DFT results

Task: estimate the LDA result for mackinawite (iron(II) sulfide).
Answer: lowest optical-branch frequency at the BZ center (negative for an imaginary mode) 266.0 1/cm

Task: estimate the GFN1-xTB (tight binding) result for rhombohedral Ge<sub>5</sub>Si<sub>3</sub>Sn<sub>2</sub> (space group R3m) (uniaxially strained by -1.5% along [0001]).
Answer: average volume per atom 24.7 Å³ per atom

Task: estimate the MACE-MPA-0 (machine-learned potential) result for B2 cobalt monosilicide.
Answer: ΔH<sub>f</sub> -0.44 eV/atom
Experiment gives CoSi (FeSi type, P213) a formation enthalpy of -24 kcal/mol, or -0.52 eV/atom.

Q: What does PBEsol give for orthorhombic Pb<sub>2</sub>SSe<sub>2</sub>Sn (space group Immm) (uniaxially strained by +0.75% along [100])?
A: The distance from Se to its farthest first-shell neighbor is 3.068 Å and the mean transverse strain ε<sub>trans</sub> is -0.240 %.

Task: estimate the PBEsol result for rhombohedral B<sub>3</sub>Ca<sub>3</sub>LiMgN<sub>6</sub> (space group R-3m) (biaxially strained by +1.2% in the (0001) plane).
Answer: computed minimum direct band gap 2.620 eV

Task: estimate the PBE+D3(BJ) result for Ga2TeSe (space group P3m1) (-0.8% uniaxial strain along [11-20]).
Answer: computed E<sub>gap</sub> 0.22 eV
Experiment gives GaTe0.5Se0.5 (alloy, monoclinic, C2/m) a band gap of 1.8 eV (nanostructure, photoluminescence).

Q: What does HSE06 give for cubic Al<sub>4</sub>FeHgSe<sub>8</sub> (space group F-43m) (biaxially strained by +2.25% in the (001) plane)?
A: The magnetic moment is 0.29 Bohr magnetons per atom.

Task: estimate the MACE-MPA-0 (machine-learned potential) result for hexagonal AlInP<sub>2</sub>Ti<sub>4</sub> (space group P-6m2).
Answer: G<sub>Hill</sub> 54.45 GPa, E<sub>Hill</sub> 140.9 GPa, C11 159.6 GPa, C12 82.56 GPa, C13 91.44 GPa and C33 177.2 GPa

Task: estimate the AM05 result for tetragonal Mg<sub>2</sub>O<sub>6</sub>SnZr (space group P4/mmm).
Answer: ΔH<sub>f</sub> -2.03 eV/atom

Q: What does PW91 give for zincblende mercuric oxide?
A: The average volume per atom is 18.6 Å³ per atom.
In the lab, HgO (Imm2) shows a volume of 16.13 Å³/atom (diffraction).

Task: estimate the PBE result for monoclinic sodium aluminum molybdate (NaAlMo<sub>2</sub>O<sub>8</sub>) (space group P2).
Answer: lowest optical-branch frequency at the BZ center (negative for an imaginary mode) 45.39 1/cm and orientationally averaged electronic relative permittivity ε<sub>r</sub>,∞ 5.050

Task: estimate the HSE06 result for a sheet of Hf<sub>3</sub>S<sub>5</sub>Se (in-plane strain: -0.75%, biaxial).
Answer: computed E<sub>gap</sub> 1.73 eV

Q: What does PBEsol give for Pd3Cd3Bi2 (space group Pm)?
A: The ΔH<sub>f</sub> is -0.20 eV/atom.

Q: What does PET-OMat-S (machine-learned potential) give for HfZrO4 (space group Pmn21)?
A: The average volume per atom is 12.9 Å³ per atom.

Q: What does PBE+U give for Ca3CoCrO6 (space group R-3c)?
A: The average volume per atom is 11.9 Å³ per atom.

Task: estimate the PBE result for MnCu5 (space group P2/m) (+0.75% uniaxial strain along [001]).
Answer: magnetic moment 0.60 Bohr magnetons per atom

Task: estimate the PBE result for tetragonal Ge<sub>2</sub>HfO<sub>8</sub>Zr (space group I-4) (uniaxially strained by -0.5% along [110]).
Answer: strain energy 0.244 meV per atom and axial stress under uniaxial loading (tensile positive) -1.305 GPa

Q: What does HSE06 give for trigonal AlAs<sub>2</sub>Ga<sub>2</sub>Sb (space group P3m1)?
A: The computed E<sub>gap</sub> is 0.49 eV.

Task: estimate the mBJ result for tetragonal HfO<sub>8</sub>SiZr<sub>2</sub> (space group P-4m2).
Answer: computed E<sub>gap</sub> 3.24 eV

Q: What does r2SCAN+rVV10 give for a sheet of MoS<sub>2</sub>Te<sub>2</sub>W?
A: The computed minimum direct band gap is 1.527 eV.

Q: What does PBE give for cubic Ca<sub>3</sub>SSn (space group Pm-3m)?
A: The ΔH<sub>f</sub> is -1.11 eV/atom.

Q: What does PBE give for trigonal C<sub>3</sub>NbTa<sub>2</sub> (space group P-3m1) (remark: doubtful)?
A: The electronic density of states at the Fermi level N(E<sub>F</sub>) is 0.298 states/eV per atom.

Task: estimate the PBEsol result for orthorhombic CrMoO<sub>6</sub> (space group Amm2) (biaxially strained by +3.6% in the (001) plane) (remark: doubtful).
Answer: conduction-band effective mass 1.70 m_0

Task: estimate the PBE result for monoclinic Cd<sub>3</sub>MgO<sub>8</sub>Zn<sub>4</sub> (space group Pm) (uniaxially strained by +0.75% along [001]).
Answer: orientationally averaged effective hole mass (harmonic average) 0.343 m_0

Q: What does r2SCAN give for orthorhombic AsGa<sub>3</sub>Sb<sub>2</sub> (space group Imm2)?
A: The average volume per atom is 26.7 Å³ per atom.

Q: What does PBE give for CaTaO3 (space group Pm-3m)?
A: The average volume per atom is 12.8 Å³ per atom.

Q: What does vdW-DF-C09 give for rhombohedral AsGaInSb (space group R3m) (constrained to the InAlAsSb lattice)?
A: The DOS within ~0.2 eV of E<sub>F</sub> is 0.104 states/eV per atom.

Task: estimate the PBEsol result for tetragonal Al<sub>5</sub>CuW<sub>2</sub> (space group P4/mmm) (remark: doubtful: it includes the strain energy of another functional's geometry).
Answer: ΔH<sub>f</sub> -0.13 eV/atom

Task: estimate the PBE result for Mg2Sn2STe3 (space group Pmmm).
Answer: DOS within ~0.2 eV of E<sub>F</sub> 0.105 states/eV per atom

Q: What does PET-MAD-S 1.6 (machine-learned potential) give for monoclinic S<sub>5</sub>TaV (space group Pm) (under an applied pressure of 6 GPa) (remark: doubtful: it relaxed to a cell whose proportions differ from the given one's by over 8%)?
A: The average volume per atom is 19.1 Å³ per atom.

Task: estimate the PBE+D3 result for ZnAl (space group R-3m) (+3% biaxial strain in the (0001) plane) (remark: without LO-TO splitting).
Answer: top zone-centre optical mode 307 1/cm

Task: estimate the PBE+D3 result for luzonite-type As<sub>4</sub>GaIn<sub>3</sub> (space group P-43m) (biaxially strained by +1.5% in the (001) plane).
Answer: strain energy 2.539 meV per atom and half-trace of the in-plane stress tensor (compression negative) 1.036 GPa